According to PET-OMat-S+D3(BJ) (machine-learned potential), CsK2RbI2Br2 in I-4m2 has a vt (polycrystal) of 1.328 km s⁻¹ and a Debye characteristic temperature from elastic data of 124.1 K.

At the r2SCAN meta-GGA level, wurtzite SnC(112̄0) in P6₃mc (10.7-Å-thick slab passivated with hydrogen) shows an E_vac − E_CBM of 2.5 eV.

According to DFT-LDA, ordered Zr₀.₅Ti₀.₅Si₂(010) in Amm2 (7.2-Å-thick slab) has an average DOS within approximately ±0.2 eV of the Fermi level of 0.635 states/eV per atom.

According to DFT (PBE), ordered Hf₀.₅Ti₀.₅N in P4/mmm (remark: doubtful: it includes the strain energy of another functional's geometry) has an E_mix (ref. HfN and TiN, both Fm3̄m) of 30.80 meV atom⁻¹.

At the DFT-LDA level, the (001) surface of InNbO4 in P2/c (7.7 Å film) shows an E_vac − E_VBM of 6.7 eV.

At the DFT (PBEsol) level, chalcopyrite LiInSe2 in I-42d shows a formation energy per atom of -0.8 eV/atom.

At the PBE+D3(BJ) level, a neutral Hf vacancy (site 2 of 2) in Hf2ZrTiS8 in P2/m (24-atom cell, from the pure elements) shows a formation energy E_f of 9.2 eV.

According to PBE+D3(BJ), Li3PSe2S2 in Fmm2 (remark: doubtful: it includes the strain energy of another functional's geometry) has an E_mix (ref. Li₃PS₄ and Li₃PSe₄, both I4̄2m) of 4.704 meV atom⁻¹.

At the DFT-LDA level, diamond cubic Si(111) in Fd3̄m (18.8-Å-thick slab passivated with hydrogen) shows an E_vac − E_CBM of 3.9 eV.

At the DFT (PBEsol) level, Fe1 Ni6 Pt1 in Fm3̄m shows an E_mix (ref. PtNi₃ and FeNi₃, both Pm3̄m) of 13.33 meV atom⁻¹, a Hill-averaged Poisson ratio of 0.302, a longitudinal wave velocity of the polycrystalline aggregate of 5.777 km s⁻¹, a vt (polycrystal) of 3.075 km s⁻¹ and a Debye characteristic temperature from elastic data of 457.2 K.

At the DFT (PBE) level, Mo1 Nb1(010) in Cmmm (9.2-Å-thick slab) shows an average DOS within approximately ±0.2 eV of the Fermi level of 0.911 states/eV per atom.

According to r2SCAN meta-GGA, Te(111) in Pm3̄m (3.6-Å-thick slab) has an average DOS within approximately ±0.2 eV of the Fermi level of 0.740 states/eV per atom.

At the DFT (PBE) level, ordered Hf₀.₅Zr₀.₅O₂ in Pban shows a mean atomic volume of 11 Å³/atom.

According to HSE06@PBE, antifluorite Li₂O(111) (7.9-Å-thick slab) has a theoretical energy gap of 4.3 eV. Experimentally, bulk Li2O (Fm-3m) has an optical gap of 6.6 eV (optical absorption).

According to DFT (PBEsol), Fe3 Ge2 Ru1 Zn2 in I4mm (remark: doubtful: it includes the strain energy of another functional's geometry) has an E_mix (ref. Ru₂ZnGe and Fe₂ZnGe, both P4/mmm) of 8.455 meV atom⁻¹.

At the r2SCAN meta-GGA level, P substituting for N (site 3 of 3) in Zr6CN5 in P2/m (1 in 10) shows a lattice parameter a of 5.736 Å, a b of 3.309 Å, a lattice parameter c of 8.072 Å, a doped-site bond distance d_avg, averaged over the 6 nearest neighbours of 2.466 Å and an atomic volume change ΔΩ/Ω0 of 4.250 %.

According to r2SCAN meta-GGA, Hf1 O2(001) in Pbca (10.1-Å-thick slab) has an average nearest-neighbor distance ⟨dNN⟩ of 2.034 Å, a slab thickness between the outermost nuclei of 9.295 Å and a shortest interatomic distance d_min of 1.946 Å.

At the DFT (PBEsol) level, a substitutional Sb impurity at the Sn site (site 2 of 3) in ordered Sn₀.₇₅Ge₀.₂₅O₂ in P2 (substituted fraction x = 1/6) shows a theoretical widest gap in the density of states around EF of 0.773 eV and a theoretical highest occupied to lowest unoccupied eigenvalue gap of 0.000 eV.

According to r2SCAN meta-GGA, Ba1 O4 Ru1 Sr1 in I4mm has an average DOS within approximately ±0.4 eV of the Fermi level of 0.499 states/eV per atom.

At the DFT (PBE) level, N2 Si1 Zn1(112̄0) in R3m (6.2-Å-thick slab) shows an average nearest-neighbor distance ⟨dNN⟩ of 1.759 Å, a slab thickness between the outermost nuclei of 5.324 Å and a shortest interatomic distance d_min of 1.647 Å.

According to rSCAN, Al1 Ga1 O6 Sc2 in R3 (remark: doubtful) has an electron effective mass m* of 2.61 m0.

According to LAK, ordered Mg₀.₅Cd₀.₅S in R3̄m (remark: doubtful: it includes the strain energy of another functional's geometry) has a formation energy per atom of -1.2 eV/atom.

At the DFT (PBE) level, the (001) surface of In in Im-3m (11.5 Å film) shows a surface energy per unit area of 0.4 J/m2. Measurements on In (I4/mmm) find a mean surface energy of 0.6 J/m².

According to HSE06@PBE, a neutral Zr interstitial in Ba2ZrSnO6 in P4/mmm (30-atom cell) has a theoretical widest gap in the density of states around EF of 2.964 eV and a theoretical highest occupied to lowest unoccupied eigenvalue gap of 1.491 eV. Experiment gives undoped BaZr0.5Sn0.5O3 (alloy, Pm-3m) a band gap of 4.2 eV (UV-vis diffuse reflectance at room temperature).

At the PBEsol+D3(BJ) level, an ultrathin sheet of Bi2 Sb2 Se3 Te3 in Pm (layer count 2) (remark: doubtful) shows an E_vac − E_VBM of 5.4 eV.

According to DFT-LDA, a neutral O vacancy in L-SbOF in Pnma (24-atom cell, from the pure elements) (remark: doubtful: it includes the strain energy of another functional's geometry) has a formation energy E_f of 4.4 eV.

According to HSE06+D3(BJ), chalcopyrite CuGaSe₂ in I4̄2d has a theoretical energy gap of 1.1 eV. In the lab, it shows a band gap of 1.68 eV (chalcopyrite).

At the PBE+D3(BJ) level, Ga1 In3 S2 Se2 in P3m1 (remark: doubtful) shows a mean high-frequency relative permittivity of 7.711 and a polarization-averaged long-wavelength refractive index of 2.777.

At the DFT-LDA level, a neutral vacant Ti site in alpha-TiCl₃ in R3̄ (cell size N_atoms = 32) shows a net magnetic moment of the simulation cell (spin only) of 3.685 μ_B and a largest local magnetic moment (spin contribution) of 0.894 μ_B.

At the PET-OMat-S+D3(BJ) (machine-learned potential) level, Li3 P1 Se4 in I4̄2m shows an elastic tensor component C44 of 15.63 GPa and a maximum zone-centre vibrational frequency of the computational cell of 422.6 cm⁻¹.

According to SevenNet-0 (machine-learned potential), O'3-NaNiO₂(100) (10.1-Å-thick slab) has a surface energy per unit area of 1.0 J/m2.

At the PET-MAD-S 1.6 (machine-learned potential) level, ordered Hf₀.₅Ti₀.₅Si₂ in Amm2 (remark: without LO-TO splitting) shows a top zone-centre optical mode of 459 cm⁻¹.